Formula & Symmetry & Case & Theory & Remark & Result & observed \\
\hline
TaNb2VO10 & Pm & - & DFT-PBE & - & cell volume per atom 16.9 Å³/atom & - \\
hexagonal WS$_2$ & P6$_3$/mmc & uniaxial [1$\bar{1}$00] strain of +4.5%, laterally clamped & DFT (LDA) & without LO-TO splitting & maximum zone-center phonon frequency (no LO-TO splitting) 431 cm-1 & WS2 (P63/mmc): highest zone-centre phonon = 438 cm⁻¹ (at 300 K, by infrared reflectance, on a pressed pellet) \\